compound, symmetry, case, theory, remark, result, experimental value
NiSnF8, Imm2, -, r2SCAN+rVV10, -, computed band-gap energy 0.7 eV, -
scandium orthoaluminate perovskite, -, -, HSEsol, -, computed smallest direct gap 6.81 eV; crystallographic density Dx 4.39 g/cm3; formation energy ΔEcp relative to the most competing phases 13 meV atom⁻¹, density 4.28 g/cm³ (perovskite)
tetragonal GeMnSr(001), P4/nmm, -, r2SCAN, "on (001), C next to Sr, H to Ge and Sr", CH4 dissociation barrier relative to the adsorbed molecule at the r2SCAN level 1.35 eV; r2SCAN activation energy for CH4 dissociation from the gas phase 1.25 eV; r2SCAN transition-state energy for CH4 dissociation 1.25 eV, -
monoclinic O6ScTaYb2, P21/c, -, DD-RSH-CAM with spin-orbit coupling, -, computed lowest direct band-to-band transition energy minus band gap in DD-RSH-CAM 0.00 eV, -
tetragonal Pd2Sc, I4/mmm, -, r2SCAN, -, enthalpy of formation -0.8 eV atom⁻¹, -
MgSi4C4O, P3m1, -, r2SCAN+rVV10, -, volume per atom 10 A^3/atom, -
cubic AsAuBa2, Fm-3m, -, r2SCAN, -, shear elastic modulus 22 GPa; tensile modulus 56 GPa, -
quaternary Heusler MnCoRhSn, F-43m, "neutral Co vacancy, Co-rich", r2SCAN, -, formation energy E_f 0.4 eV, -
RbY5Te14, C2/c, -, r2SCAN+rVV10, -, K0 29 GPa, -
triclinic Ca7CoCu16O32, P1, -, r2SCAN+U, -, K0 132 GPa, -
rhombohedral SnSrTe2, R-3m, -, HSE06 with spin-orbit coupling, -, "Eg,dir − Eg (HSE06+SOC) 0.00 eV; HSE06 band gap reduction due to spin-orbit coupling 0.18 eV", -
monoclinic Al2Se2Te, Cc, -, r2SCAN+rVV10, -, K0 35 GPa, -
Zr3N2Se2, R-3m, -, r2SCAN, -, net spin moment 0.0 μB/atom, -
orthorhombic CuInS3Ti(010), Cmcm, different surface termination, r2SCAN+rVV10, -, surface energy per unit area 0.4 J m⁻², -
trigonal elemental sulfur, P3221, -, r2SCAN+rVV10, -, volume per atom 24 A^3/atom, S (Fddd): volume 25.32 Å³/atom (diffraction)
triclinic Be3S24Zn22, P1, -, r2SCAN, -, crystallographic density Dx 3.96 g/cm3; cohesive energy of the solid 3.28 eV atom⁻¹, -
tetragonal yttrium disilicide, -, -, r2SCAN, -, computed band-gap energy 0.0 eV, "YSi2 (phase not stated): band gap 0 eV (metallic, no gap)"
Be4Se3S, Pmn21, -, HSE06, -, volume per atom 16 A^3/atom, -
Sr2BiGaO6, P21/c, -, HSE06, -, net spin moment 0.0 μB/atom, -
orthorhombic KMoO7Re(010), Cmc21, -, r2SCAN+U+rVV10, -, E_vac − E_VBM 5.8 eV, -
rhombohedral B2O6SiZn(10-17), R-3, -, r2SCAN, -, surface energy per unit area 1.0 J m⁻², -
monoclinic C6TaZr5, C2/c, -, r2SCAN, -, K0 248 GPa, -
scheelite-type lutetium vanadate, -, -, r2SCAN, -, high-frequency dielectric constant ε∞ (r2SCAN) 4.84, -
rhombohedral As3Lu4Sb, R-3m, -, r2SCAN+rVV10, -, volume per atom 24 A^3/atom, -
orthorhombic Cu2LaSi3Sr2Zn(001), Cmcm, -, LDA, -, E_vac − EF 1.9 eV, -
defect chalcopyrite cadmium aluminum selenide, I-4, -, r2SCAN+rVV10, -, enthalpy of formation -1.0 eV atom⁻¹, -
hexagonal barium ruthenium trioxide, P63/mmc, -, r2SCAN, -, largest site-resolved magnetic moment 0.67 Bohr magnetons; Js 0.05 T; ferromagnetic stabilization energy relative to the lowest competing magnetic order -13 meV per magnetic atom, "BaRuO3 (3C cubic perovskite, Pm-3m): saturation moment per atom 0.16 μB"
monoclinic CuHgTa4W4, C2/m, -, r2SCAN, -, crystallographic density Dx 16.93 g/cm3; formation energy ΔEcp relative to the most competing phases 96 meV atom⁻¹; cohesive energy of the solid 6.80 eV atom⁻¹; electronic DOS g(EF) 0.60 per eV per atom, -
triclinic O47RhZr24, P1, "Vac_O^0, oxygen-rich environment", PBEsol, -, formation energy E_f 4.2 eV, -
rhombohedral Ba4O6Tc, R-3c, -, r2SCAN, -, crystallographic density Dx 6.37 g/cm3; formation energy ΔEcp relative to the most competing phases 27 meV atom⁻¹; cohesive energy of the solid 5.47 eV atom⁻¹, -
orthorhombic AlBeGaO4, Imma, -, HSE06, -, computed band-gap energy 6.8 eV, -
orthorhombic Al3PS3, Pmn21, -, r2SCAN+rVV10, -, crystallographic density Dx 2.31 g/cm3; formation energy ΔEcp relative to the most competing phases 26 meV atom⁻¹; cohesive energy of the solid 4.51 eV atom⁻¹, -